At the PBE+D2 level, hexagonal FeTe (space group P63/mmc, hexagonal) shows a magnetization M of 0.97 μ_B/atom.
According to DFT (PBEsol), Ca2Ta2O7 (space group Fd-3m) has an average volume per atom of 12.8 A^3/atom. In the lab, Ca2Ta2O7 (Fd-3m) shows a volume of 12.67 Å³/atom (diffraction).
At the DFT (PBE) level, NbNi4 (space group I4/m, tetragonal) (remark: doubtful: it includes the strain energy of another functional's geometry) shows a heat of formation of -0.21 eV per atom.
At the PW91 level, InGa2Sb3 (space group Cm) (Cm order with 44% unlike pairs) (remark: doubtful: it includes the strain energy of another functional's geometry) shows a heat of formation of -0.13 eV per atom.
At the DFT (PBEsol) level, ordered Hg0.25Zn0.75Se (space group P3m1, trigonal) (fixed HgZn3S4 cell) (remark: without LO-TO splitting) shows a top zone-centre optical mode of 286 cm⁻¹.
At the DFT (PBEsol) level, ScGa2In3N6 (space group C2/m, monoclinic) (+1% strain applied along the [001] axis) shows a calculated Eg^dir of 1.468 eV.
According to DFT (PBE), CoNi3Si8 (space group Pm-3m) (-1% biaxial strain in the (111) plane) has a lattice parameter a of 5.382 Å, a crystal density of 4.896 g cm⁻³, an average nearest-neighbor distance of 2.317 Å, a min. Ni–1NN distance of 2.332 Å, a distance from Ni to its farthest first-shell neighbor of 2.350 Å and an out-of-plane strain normal to (111) of 0.615 %.
According to r2SCAN meta-GGA, Mn4HgGaO7 (space group P63/mmc, hexagonal) has a maximum local spin moment of 4.490 μB.